DFT results

cubic cesium sodium iron chloride (+1.5% shear deformation between [001] and [110]) was studied in B1WC, where its calculated E_g equals 2.67 eV. In the lab, Cs2NaFeCl6 (Fm-3m) shows an optical gap of 2.1 eV (roughly, at room temperature, by optical absorption and photoluminescence, on a single crystal).

tetragonal GaKGeSe4 [#82] was studied in PBEsol+D3(BJ), where its calculated E_g equals 1.83 eV. Measurements on GaKGeSe4 (monoclinic) find a band gap of 2.32 eV.

Within DD-RSH-CAM, monoclinic NbLuS4 [#15] is found to have a calculated E_g of 0.85 eV.

orthorhombic AuCa2 [#64] (uniaxial strain ε = +0.5% along [100]) was studied in HISS, where its calculated E_g equals 0.00 eV.

CuPt-ordered In0.5Al0.5P was studied in GLLB-SC, where its calculated E_g equals 2.43 eV. When In0.5Al0.5P (alloy, F-43m) is measured, the smallest direct gap is 2.69 eV (film, 5 K).

ZnCd3SSe2Te [Amm2] was studied in HSE, where its calculated E_g equals 0.87 eV.

orthorhombic VCu2RbS4 [#40] (+6.75% shear deformation between [100] and [010]) was studied in HISS, where its calculated E_g equals 2.56 eV. Measurements on unstrained VCu2RbS4 (Ama2) find a band gap of 1.45 eV (optical measurement).

Within HSE, tetragonal Sn2Ni2PbO7 [#139] (remark: not the ground state) is found to have a calculated E_g of 2.88 eV.